Calculated properties

According to DFT (PBEsol), Na2LiRhH6 [Fm-3m] has a Poisson's ratio (Hill average) of 0.185, a longitudinal speed of sound in a polycrystal of 5.497 km/s, a transverse speed of sound in a polycrystal of 3.416 km/s and an elastic Debye temperature of 533.6 K.

As measured, Mo (Im-3m) has a Poisson's ratio of 0.32 (bcc, 298 K), a longitudinal speed of sound of 6475 m/s (293 K), a transverse speed of sound of 3.4 km/s (293 K) and a Debye temperature of 474 K (from the elastic constants, on a single crystal). At the DFT (r2SCAN) level, bcc Mo shows a Poisson's ratio (Hill average) of 0.303, a longitudinal speed of sound in a polycrystal of 6.548 km/s, a transverse speed of sound in a polycrystal of 3.484 km/s and an elastic Debye temperature of 463.4 K.

According to DFT (PBEsol), Pu4SbP3 [Pm-3m] has a Poisson's ratio (Hill average) of 0.252, a longitudinal speed of sound in a polycrystal of 3.763 km/s, a transverse speed of sound in a polycrystal of 2.167 km/s and an elastic Debye temperature of 249.3 K.

At the rigid-ion Morse (force field) level, Ni2SnO4 [Fd-3m] shows a Poisson's ratio (Hill average) of 0.358, a longitudinal speed of sound in a polycrystal of 6.047 km/s, a transverse speed of sound in a polycrystal of 2.845 km/s and an elastic Debye temperature of 424.5 K.

According to DFT (r2SCAN), ordered Nb2Mn3Si0.5Ge0.5 [P-3m1] has a Poisson's ratio (Hill average) of 0.213, a longitudinal speed of sound in a polycrystal of 6.086 km/s, a transverse speed of sound in a polycrystal of 3.676 km/s and an elastic Debye temperature of 504.9 K.

At the DFT (PBEsol) level, ordered In0.5Ga0.5S [C2/c] (remark: doubtful) shows a Poisson's ratio (Hill average) of 0.293, a transverse speed of sound in a polycrystal of 1.603 km/s and an elastic Debye temperature of 186.9 K.

According to DFT (r2SCAN), Zr3TiFe2As3 [Amm2] has a Poisson's ratio (Hill average) of 0.273, a longitudinal speed of sound in a polycrystal of 5.746 km/s, a transverse speed of sound in a polycrystal of 3.213 km/s and an elastic Debye temperature of 417.9 K.

According to DFT (PBEsol), AuBiTe [P213] has a Poisson's ratio (Hill average) of 0.409, a longitudinal speed of sound in a polycrystal of 2.881 km/s, a transverse speed of sound in a polycrystal of 1.132 km/s and an elastic Debye temperature of 127.1 K.